{"formula": "MgGeN2 (magnesium germanium nitride)", "sg": "I-42d", "xc": "DFT-PBEsol", "static dielectric constant κ": 9.4}
{"formula": "In4GaAs2P3", "sg": "R3m", "xc": "DFT-PBEsol", "formation enthalpy [eV atom⁻¹]": -0.20}
{"formula": "NaCl-type gallium monoarsenide", "xc": "HISS", "atomic volume [Å^3/atom]": 18.6, "observed": "GaAs (F-43m): volume = 22.59 Å³/atom (diffraction)"}
{"formula": "BaBi2ZrO6", "sg": "R-3", "xc": "DFT-PBEsol", "formation enthalpy [eV atom⁻¹]": -2.17}
{"formula": "Y2ZrP3", "sg": "I4/mmm", "case": "ε_biax = +1% in the (001) plane", "xc": "rev-vdW-DF2", "remark": "without LO-TO splitting", "top zone-centre optical mode [cm⁻¹]": 336}
{"formula": "Na2LiAgAu2C6", "sg": "C2", "xc": "DFT-r2SCAN", "static dielectric constant κ": 6.0}
{"formula": "Cs2PdH4", "sg": "P4_2/mnm", "case": "[001] axis strained uniaxially by +1.2%", "xc": "PET-OMAD-S (machine-learned potential)", "total energy per atom referenced to zero strain [meV atom⁻¹]": 0.204, "uniaxial stress σ (positive in tension) [GPa]": 0.211}
{"formula": "NbRh2", "sg": "Fd-3m", "xc": "DFT-PBEsol", "electronic density of states near the Fermi level (within about 0.2 eV) [states/eV per atom]": 1.438, "Hill-averaged shear modulus G_H [GPa]": 113.8, "Hill-averaged Young's modulus [GPa]": 298.1, "elastic tensor component C11 [GPa]": 374.6, "elastic tensor component C12 [GPa]": 205.4, "elastic tensor component C44 [GPa]": 138.7}
{"formula": "Zn2Al", "sg": "C2/m", "xc": "optB88-vdW", "electronic density of states near the Fermi level (within about 0.2 eV) [states/eV per atom]": 0.305}
{"formula": "Cs3FI2", "sg": "P-3m1", "xc": "SevenNet-0 (machine-learned potential)", "remark": "doubtful: it relaxed to a cell whose proportions differ from the given one's by over 8%", "Hill-averaged shear modulus G_H [GPa]": 4.58, "Hill-averaged Young's modulus [GPa]": 12.38, "elastic tensor component C11 [GPa]": 22.17, "elastic tensor component C12 [GPa]": 17.22, "elastic tensor component C13 [GPa]": 7.15, "elastic tensor component C33 [GPa]": 20.15}
{"formula": "In2GaAsP2", "sg": "I-4m2", "xc": "r2SCAN+SOC", "calculated lowest direct band-gap energy E_dir [eV]": 0.787}
{"formula": "Ni4Zn3Al", "sg": "I4/mmm", "case": "in the Pt4Zn3Al lattice", "xc": "SevenNet-l3i5 (machine-learned potential)", "lowest ω_opt(Γ) (< 0 if imaginary) [cm⁻¹]": 70.99}